Crystal	Space group	Functional	Remark	Result	observed
Na<sub>5</sub>CoH<sub>8</sub>	#65	DFT-r2SCAN	-	computed minimum direct energy gap 2.54 eV	-
Ba2H2Po	I4/mmm	DFT-HSE06	-	computed minimum direct energy gap 2.15 eV; computed band gap including spin-orbit coupling 1.45 eV; computed lowest direct energy gap with spin–orbit effects 1.46 eV	-
CdMnAl<sub>4</sub>Se<sub>8</sub>	#81	DFT-HSE06	-	computed minimum direct energy gap 3.25 eV	-
BaSr<sub>2</sub>CaSe<sub>4</sub>	#10	DFT-HSE06	-	computed minimum direct energy gap 2.91 eV; computed band gap including spin-orbit coupling 2.77 eV; computed lowest direct energy gap with spin–orbit effects 2.77 eV	-
Li<sub>2</sub>FePuO<sub>6</sub>	#146	DFT-HSE06	-	computed minimum direct energy gap 2.37 eV	-
Ca3Sm2PuN6	C2/m	DFT-HSE06	4f levels left out	computed minimum direct energy gap 1.63 eV	-
BiSnSbO<sub>6</sub>	#163	DFT-HSE06	-	computed minimum direct energy gap 3.86 eV; computed band gap including spin-orbit coupling 3.02 eV; computed lowest direct energy gap with spin–orbit effects 3.41 eV	BiSnSbO6 (cubic pyrochlore, Fd-3m): band gap 2.83 eV (powder, UV-vis diffuse reflectance)
Ruddlesden-Popper SrLa<sub>2</sub>Al<sub>2</sub>O<sub>7</sub>	#139	DFT-HSE06	-	computed minimum direct energy gap 4.67 eV; computed band gap including spin-orbit coupling 4.39 eV	-
C<sub>12</sub>H<sub>12</sub>Br<sub>4</sub>O<sub>2</sub>	#15	DFT-HSE06	-	computed minimum direct energy gap 4.48 eV; computed band gap including spin-orbit coupling 4.36 eV	-
Rb<sub>3</sub>AsS<sub>4</sub>	#217	DFT-HSE06	-	computed minimum direct energy gap 3.34 eV; computed band gap including spin-orbit coupling 3.32 eV	-
K<sub>2</sub>SbF<sub>6</sub>	#136	DFT-HSE06	-	computed minimum direct energy gap 1.55 eV; computed band gap including spin-orbit coupling 1.48 eV	-
Rb<sub>2</sub>MgZn<sub>2</sub>S<sub>4</sub>	#12	DFT-HSE06	-	computed minimum direct energy gap 3.75 eV; computed band gap including spin-orbit coupling 3.75 eV	-